{"formula": "Cu2CaO3", "sg": "#59", "xc": "DFT (LDA)", "density of states within about 0.4 eV of the Fermi level [states/eV per atom]": 0.280}
{"formula": "CoMnGe", "sg": "#194", "experiment": "ordered moment 2.4 μB (hexagonal Ni2In-type, for Mn, NMR)", "xc": "DFT-PBEsol", "density of states within about 0.4 eV of the Fermi level [states/eV per atom]": 0.791, "spin polarisation near the Fermi level [%]": -11.56, "largest spin moment on one atom [μB]": 2.494, "magnetocrystalline anisotropy per volume (positive for an easy axis) [MJ/m³]": -0.313, "orbital moment of the most magnetic element [μB]": 0.014}
{"formula": "Ti2CoRhCu2", "sg": "Amm2", "case": "1 + 1 superlattice", "xc": "vdW-DF2", "density of states within about 0.4 eV of the Fermi level [states/eV per atom]": 0.572}
{"formula": "Y3PTe2", "sg": "#164", "xc": "revTPSS", "density of states within about 0.4 eV of the Fermi level [states/eV per atom]": 0.468}
{"formula": "LiPdCu6", "sg": "P4/nmm", "case": "2 + 2 superlattice", "xc": "r2SCAN+SOC", "density of states within about 0.4 eV of the Fermi level [states/eV per atom]": 0.304}
{"formula": "BaScN3", "sg": "Pm-3m", "xc": "DFT-r2SCAN", "density of states within about 0.4 eV of the Fermi level [states/eV per atom]": 1.063}
{"formula": "Al3Ta2", "sg": "#12", "xc": "mTASK", "density of states within about 0.4 eV of the Fermi level [states/eV per atom]": 0.346}
{"formula": "Ru2MoTaSi2", "sg": "#25", "case": "superlattice period 2 + 2", "xc": "DFT (LDA)", "density of states within about 0.4 eV of the Fermi level [states/eV per atom]": 0.504}
{"formula": "AlTaSi", "sg": "#31", "case": "superlattice period 2 + 2", "xc": "LAK", "density of states within about 0.4 eV of the Fermi level [states/eV per atom]": 0.289}
{"formula": "Ag4PtAu", "sg": "P-3m1", "case": "4 + 4 superlattice", "xc": "DFT-PBEsol", "density of states within about 0.4 eV of the Fermi level [states/eV per atom]": 0.310}
{"formula": "Cd3Y", "sg": "#225", "xc": "AM05", "density of states within about 0.4 eV of the Fermi level [states/eV per atom]": 0.327}
{"formula": "GaNi2SiGe2", "sg": "#1", "xc": "SG4", "density of states within about 0.4 eV of the Fermi level [states/eV per atom]": 0.267}
{"formula": "Zr2Ti2IrCu", "sg": "Pmm2", "case": "2 + 2 superlattice", "xc": "TM", "density of states within about 0.4 eV of the Fermi level [states/eV per atom]": 0.831}
{"formula": "Hg2BiSbAs2", "sg": "Pm", "case": "1 + 1 superlattice", "xc": "OFR2", "density of states within about 0.4 eV of the Fermi level [states/eV per atom]": 0.296}
{"formula": "Co5W", "sg": "#65", "xc": "OFR2", "density of states within about 0.4 eV of the Fermi level [states/eV per atom]": 1.109, "spin polarisation near the Fermi level [%]": -31.66, "largest spin moment on one atom [μB]": 1.230}
{"formula": "GaAl", "sg": "#12", "case": "superlattice period 2 + 2", "xc": "DFT-r2SCAN", "density of states within about 0.4 eV of the Fermi level [states/eV per atom]": 0.348}
{"formula": "NbTaN2", "sg": "#51", "case": "superlattice period 3 + 3", "xc": "HISS", "density of states within about 0.4 eV of the Fermi level [states/eV per atom]": 0.117}
{"formula": "AuCuNi6", "sg": "#13", "case": "superlattice period 2 + 2", "xc": "DFT-r2SCAN", "density of states within about 0.4 eV of the Fermi level [states/eV per atom]": 1.035, "spin polarisation near the Fermi level [%]": -69.15}
{"formula": "Th2CuAgAsPO2", "sg": "Pmm2", "case": "1 + 1 superlattice", "xc": "DFT-PBEsol", "density of states within about 0.4 eV of the Fermi level [states/eV per atom]": 0.046}
{"formula": "AlTiRu4Nb2", "sg": "#123", "case": "superlattice period 1 + 1", "xc": "revTPSS", "remark": "doubtful: the average over energy may be far from the value at the Fermi level itself, and can even change the other way", "density of states within about 0.4 eV of the Fermi level [states/eV per atom]": 0.665}
{"formula": "Ti6TeS", "sg": "#38", "case": "superlattice period 1 + 1", "xc": "DFT-HSE06", "density of states within about 0.4 eV of the Fermi level [states/eV per atom]": 0.525}
{"formula": "NiCoIr2Cr2", "sg": "#2", "case": "superlattice period 2 + 2", "xc": "DFT-PBEsol", "density of states within about 0.4 eV of the Fermi level [states/eV per atom]": 0.936}
{"formula": "TiZrTe4", "sg": "#12", "xc": "HSE06+D3(BJ)", "density of states within about 0.4 eV of the Fermi level [states/eV per atom]": 0.246}
{"formula": "V4MnCrAl2", "sg": "Pmmm", "case": "2 + 2 superlattice", "xc": "v2-sregTM", "density of states within about 0.4 eV of the Fermi level [states/eV per atom]": 1.060}
{"formula": "Ti2SeS", "sg": "P-6m2", "case": "3 + 3 superlattice", "xc": "DFT-PBEsol", "density of states within about 0.4 eV of the Fermi level [states/eV per atom]": 0.587}
{"formula": "GaAlTe2", "sg": "#129", "case": "superlattice period 2 + 2", "xc": "DFT-PBEsol", "density of states within about 0.4 eV of the Fermi level [states/eV per atom]": 0.409, "shear modulus (Hill average) [GPa]": 25.19, "Young's modulus (Hill average) [GPa]": 65.90, "Poisson's ratio (Hill average)": 0.308, "longitudinal speed of sound in a polycrystal [km/s]": 3.891, "transverse speed of sound in a polycrystal [km/s]": 2.050}
{"formula": "GaAuCu2Se2S2", "sg": "#111", "case": "superlattice period 2 + 2", "xc": "DFT-PBEsol", "density of states within about 0.4 eV of the Fermi level [states/eV per atom]": 0.554}
{"formula": "NbRuO4", "sg": "Cmmm", "case": "1 + 1 superlattice", "xc": "WC", "density of states within about 0.4 eV of the Fermi level [states/eV per atom]": 0.706}
{"formula": "Nb3Sb", "sg": "#223", "xc": "sX-LDA", "density of states within about 0.4 eV of the Fermi level [states/eV per atom]": 0.586}
{"formula": "Pd3Pt2Co2Fe", "sg": "#107", "case": "superlattice period 1 + 1", "xc": "PBEsol+SOC", "density of states within about 0.4 eV of the Fermi level [states/eV per atom]": 0.994, "largest spin moment on one atom [μB]": 2.938, "largest orbital moment on one atom, in size [μB]": 0.091}
{"formula": "Al6BiSbTe4", "sg": "P4/mmm", "case": "1 + 1 superlattice", "xc": "SCAN", "density of states within about 0.4 eV of the Fermi level [states/eV per atom]": 0.332}
{"formula": "HfTiCN", "sg": "#12", "xc": "DFT (LDA)", "density of states within about 0.4 eV of the Fermi level [states/eV per atom]": 0.309}